Computed values

Q: What does rev-vdW-DF2 give for SnZnO2 [P4/nmm]?
A: The formation enthalpy is -1.32 eV atom⁻¹.

Q: What does PET-OMAD-S (machine-learned potential) give for Au4CsSe3 [P4/mmm]?
A: The formation enthalpy is -0.06 eV atom⁻¹.

Task: estimate the PBEsol result for rutile RhO2.
Answer: formation enthalpy -0.89 eV atom⁻¹
As measured, it has a formation enthalpy of -244.9 kJ/mol, or -0.8462 eV/atom (powder, 298.15 K, solid-state EMF cell).

Q: What does RPBE give for GeZr2O6 [C2]?
A: The formation enthalpy is -2.56 eV atom⁻¹.

Task: estimate the PET-OMat-S (machine-learned potential) result for Ni4B3 [C2/c].
Answer: formation enthalpy -0.27 eV atom⁻¹
Experimentally, Ni4B3 (orthorhombic, Pnma) has a formation enthalpy of -179.1 kJ/mol (298 K).

Q: What does PW91 give for RuTaN2 [P-6] (remark: doubtful: it includes the strain energy of another functional's geometry)?
A: The formation enthalpy is -0.33 eV atom⁻¹.

Q: What does PBE+D3 give for Zn2MgSe3 [Immm]?
A: The formation enthalpy is -0.70 eV atom⁻¹.

Task: estimate the r2SCAN result for Sn2Hf2S5Se3 [Pm] (remark: doubtful: it includes the strain energy of another functional's geometry).
Answer: formation enthalpy -1.05 eV atom⁻¹

Q: What does PBE give for GaZn2Ni3 [P4/mmm]?
A: The formation enthalpy is -0.29 eV atom⁻¹.

Task: estimate the PBE result for Re7CrGe14 [Cm].
Answer: formation enthalpy 0.03 eV atom⁻¹

Task: estimate the PET-OMat-S (machine-learned potential) result for MgTi2P2Cl2 [Cm].
Answer: formation enthalpy -1.03 eV atom⁻¹

Task: estimate the LDA result for L12 Fe3Pd [Pm-3m].
Answer: formation enthalpy 0.13 eV atom⁻¹

Q: What does revPBE give for PbPd2ZrCa [Cmmm] (remark: doubtful: it includes the strain energy of another functional's geometry)?
A: The formation enthalpy is -0.53 eV atom⁻¹.

Task: estimate the LDA result for WHfSi2 [Pmc21] (remark: doubtful: it includes the strain energy of another functional's geometry).
Answer: formation enthalpy -0.39 eV atom⁻¹

Task: estimate the vdW-DF2 result for Mo3WSeTe7 [Pm] (remark: doubtful: it includes the strain energy of another functional's geometry).
Answer: formation enthalpy 0.06 eV atom⁻¹

Q: What does PBE give for Rb2CO3 [P63/mcm] (remark: doubtful: it includes the strain energy of another functional's geometry)?
A: The formation enthalpy is -1.74 eV atom⁻¹.
Experiment gives Rb2CO3 (P21/c) a formation enthalpy of -273.22 kcal/mol (298 K).